DFT results

[r²SCAN] rocksalt zirconium mononitride [Fm3̄m]: average volume per atom = 12.1 Å³ per atom [experimental value: volume 11.99 Å³/atom (diffraction)]
[PBEsol] Mn3GaN [Pm-3m], +1% biaxial strain in the (001) plane: calculated E_gap = 0.00 eV
[PBEsol] Hf1 O6 Pb2 Ti1 [P4mm]: density = 9.215 g/cm^3, average nearest-neighbor distance ⟨d_NN⟩ = 2.045 Å, lattice constant a = 5.630 Å, lattice constant c = 4.188 Å
[MACE-MPA-0+D3(BJ) (machine-learned potential)] half-Heusler TaFeSb: E_f = -0.24 eV per atom
[PET-OMAD-S (machine-learned potential)] Hf2CP [R-3m]: average volume per atom = 14.7 Å³ per atom
[PBE] Al1 Ga3 P4 [Amm2], under biaxial strain of +1% in the (001) plane: longest center-to-vertex distance in the Al coordination polyhedron = 2.389 Å, out-of-plane strain normal to (001) = -0.870 %
[PBEsol] Co1 Ge1 Ni1 Si1 [Pmm2], under biaxial strain of +2.4% in the (010) plane: density of electronic states g(E) within roughly 0.2 eV on either side of the Fermi level = 0.592 states/eV per atom, avg. Fermi velocity v_F = 2.834 10⁵ m/s, energy difference ΔE with respect to the unstrained lattice = 6.666 meV/atom, mean in-plane stress (negative in compression) = 2.994 GPa
[rSCAN] Ga7AlAs8 [P-4m2] (remark: doubtful: it includes the strain energy of another functional's geometry): E_f = -0.48 eV per atom
[LDA (VWN)] Ni3 Ru3 Sc1 Zr1 [P4̄m2]: calculated E_gap = 0.00 eV
[MACE-MPA-0 (machine-learned potential)] Ba4 Cu2 O3 S3 [Cm]: average volume per atom = 22.7 Å³ per atom
[vdW-DF2] Cd1 O2 Zn1 [P3m1]: bulk modulus K = 101 GPa
[rSCAN] Bi1 Sb1 Se2 Te1, 2D sheet, strained +1.5% along both in-plane axes: electron affinity (EA) = 4.88 eV
[PBE] magnesium metal [Fm3̄m]: density of electronic states g(E) within roughly 0.2 eV on either side of the Fermi level = 0.469 states/eV per atom, avg. Fermi velocity v_F = 11.45 10⁵ m/s, Voigt–Reuss–Hill shear modulus = 15.32 GPa, isotropic Young's modulus in the Voigt–Reuss–Hill (VRH) scheme = 40.24 GPa, elastic stiffness coefficient c11 = 46.19 GPa, elastic stiffness coefficient c12 = 30.71 GPa [experimental value: Mg (P63/mmc): shear modulus 17.2 GPa (293 K), Young's modulus 44 GPa (tensile)]
[PET-MAD-S 1.6 (machine-learned potential)] Al2 As1 Sb1 [P3m1]: elastic stiffness coefficient c44 = 26.77 GPa
[PET-OMat-S (machine-learned potential)] Fe1 Ga2 Se4 [I4̄2m]: E_f = -0.44 eV per atom
[MACE-MPA-0 (machine-learned potential)] Ge1 Ir1 Pd1 [P6₃/mmc]: elastic stiffness coefficient c11 = 216.0 GPa, elastic stiffness coefficient c12 = 306.6 GPa, elastic stiffness coefficient c13 = 153.7 GPa, elastic stiffness coefficient c33 = 349.6 GPa, elastic stiffness coefficient c44 = 43.36 GPa
[r²SCAN] Al2 As1 N1 [Cm], under biaxial strain of +0.5% in the (010) plane: longest center-to-vertex distance in the N coordination polyhedron = 2.066 Å, out-of-plane strain normal to (010) = -0.311 %
[GFN1-xTB (tight binding)] GeSiC2 [P-6m2], at 2 GPa (remark: doubtful: it relaxed to a cell whose proportions differ from the given one's by over 8%): average volume per atom = 16.5 Å³ per atom
[HSEsol] SnSi2O6 [C222]: calculated smallest direct gap = 5.086 eV
[HSE06@PBE] Lu1 Nb1 O8 Si2 [I4̄m2]: calculated E_gap = 4.97 eV
[PET-OMAD-S (machine-learned potential)] Li2Sn2C3 [R3m], -0.8% biaxial strain in the (0001) plane: energy difference ΔE with respect to the unstrained lattice = 1.194 meV/atom, mean in-plane stress (negative in compression) = -1.766 GPa
[HSE06] HZO [P4̄m2], under biaxial strain of -1.2% in the (001) plane: calculated E_gap = 6.00 eV
[PBEsol] As1 Nb2 P1 [Pc], -0.5% uniaxial deformation along [100]: energy difference ΔE with respect to the unstrained lattice = 0.547 meV/atom, uniaxial tensile stress (negative in compression) = -1.895 GPa
[vdW-DF2] Pd9Al2Ge [P-3m1] (remark: doubtful): density of electronic states g(E) within roughly 0.4 eV on either side of the Fermi level = 0.571 states/eV per atom
[r²SCAN+D4] Ga1 In1 S2 [P6̄m2]: hole conductivity effective mass (directional harmonic mean) = 0.413 mₑ
[SevenNet-0+D3(BJ) (machine-learned potential)] In2 Sb2 Se1 Te5 [R3m]: bulk modulus K = 40 GPa
[r²SCAN] Al1 Cu2 In1 O4 [P3̄m1]: average volume per atom = 11.8 Å³ per atom
[PBE] Ca1 Pt5 [P6/mmm]: average volume per atom = 18.5 Å³ per atom
[PBEsol] Cd3 Co1 S4 [Amm2]: magnetic moment = 0.37 μB/atom
[PBE] Suzuki phase Na₆MnCl₈: magnetic moment = 0.33 μB/atom
[HSE06@PBE] Ge5 N8 Si1 [Pm], under biaxial strain of -0.75% in the (001) plane: calculated smallest direct gap = 4.120 eV
[PBE] Ca1 Ga8 Sc1 [C2/m], sheared by +2.25% between the [001] and [010] axes (remark: doubtful): density of electronic states g(E) within roughly 0.2 eV on either side of the Fermi level = 0.412 states/eV per atom